DFT (PBE) run on ruthenium arsenide (#62) finished: magnetic moment = 0.05 μB/atom
r²SCAN+rVV10 run on copper(II) perrhenate (#12) finished: magnetic moment = 0.00 μB/atom [expt.: saturation moment per atom = 0.09091 μB (powder, 2 K, VSM M-H curve to 9 T)]
r2SCAN meta-GGA run on Li2ZnS2 (P3m1) finished: magnetic moment = 0.00 μB/atom
DFT (PBE) run on NdTl (#221) (remark: 4f moments left out) finished: magnetic moment = 0.00 μB/atom
DFT (PBE) run on B4CrEr (#65) (remark: 4f moments left out) finished: magnetic moment = 0.00 μB/atom
r²SCAN+rVV10 run on PdPtCuZn (I4/mmm) finished: magnetic moment = 0.00 μB/atom
r²SCAN+rVV10 run on Ba3Ca3TlBi2F (Amm2) finished: magnetic moment = 0.00 μB/atom
r²SCAN+U run on Al3Li5Mo2O10 (#36) finished: magnetic moment = 0.00 μB/atom
r²SCAN+D4 run on BrCl8P (#44) finished: magnetic moment = 0.00 μB/atom
r2SCAN meta-GGA run on Li5NiO4 (#41) finished: magnetic moment = 0.00 μB/atom
HSE06 hybrid DFT run on Cu3Li5O32Re8 (#143) finished: magnetic moment = 0.00 μB/atom
r2SCAN meta-GGA run on AlFe2Ir3 (#164) finished: magnetic moment = 0.80 μB/atom
DFT (PBE) run on defect chalcopyrite zinc thiogallate finished: magnetic moment = 0.00 μB/atom
r²SCAN+rVV10 run on NbO4V (#88) finished: magnetic moment = 0.33 μB/atom
r²SCAN+U run on IrNa2O6Ti (#14) finished: magnetic moment = 0.00 μB/atom
r2SCAN meta-GGA run on Be2Co4NbSi2 (#123) finished: magnetic moment = 0.00 μB/atom
r²SCAN+U run on F4LiTl (#88) finished: magnetic moment = 0.00 μB/atom
r2SCAN meta-GGA run on La2ScGe2 (P4/mbm) finished: magnetic moment = 0.11 μB/atom
r²SCAN+rVV10 run on AsMn4RbS3 (#38) finished: magnetic moment = 0.00 μB/atom
r2SCAN meta-GGA run on Fe7Ga (Fm-3m) finished: magnetic moment = 2.36 μB/atom
r²SCAN+rVV10 run on RbKPtC2 (P21/m) finished: magnetic moment = 0.00 μB/atom
r²SCAN+rVV10 run on Au2Hg3S4 (#68) finished: magnetic moment = 0.00 μB/atom
r²SCAN+D4 run on AsSbSeTe2 (#160) finished: magnetic moment = 0.00 μB/atom
HSE06 hybrid DFT run on BaGeN4W (#82) finished: magnetic moment = 0.00 μB/atom
r2SCAN meta-GGA run on La2RuOsSi2 (P-4m2) finished: magnetic moment = 0.00 μB/atom
r2SCAN meta-GGA run on As3Ba2BiMn2 (#44) finished: magnetic moment = 0.00 μB/atom
r2SCAN meta-GGA run on FeGaGe2Mn (#156) finished: magnetic moment = 0.00 μB/atom
r2SCAN meta-GGA run on V3RuP4 (Cmce) finished: magnetic moment = 0.00 μB/atom
r2SCAN meta-GGA run on LiCaC2N (P1) finished: magnetic moment = 0.00 μB/atom
r2SCAN meta-GGA run on nickel monoboride (#198) finished: magnetic moment = 0.00 μB/atom
r2SCAN meta-GGA run on Ge3Os2Ta3V (#46) finished: magnetic moment = 0.00 μB/atom
r2SCAN meta-GGA run on HgLu2S4 (#227) finished: magnetic moment = 0.00 μB/atom